First-principles data

Compound  Symmetry  Functional  Remark  Formation energy from the elements [eV atom⁻¹]  expt.
fluorite-type AuGa₂  -  r²SCANh  -  -0.23  -
PtS  P42/mmc  rVV10  -  -0.44  formation enthalpy = -81.6 kJ/mol (cooperite)
Bi₂O₂Se  #139  r²SCAN  -  -1.05  formation enthalpy = -437.7 kJ/mol (298 K, temperature dependence of measured decomposition pressure)
CsSnI3  Pnma  LDA  it relaxed far from the starting structure  -0.94  -
Ni3V2O8  Cmce  r²SCAN+U  -  -1.90  -
GdFe₃(BO₃)₄  #155  r²SCAN+D3  -  -2.42  -
Pb₇Bi₄Se₁₃  #12  PBE  -  -0.48  -
huanzalaite (MgWO₄)  -  PBE  -  -2.43  formation enthalpy = -345.2 kcal/mol, or -2.495 eV/atom (298 K)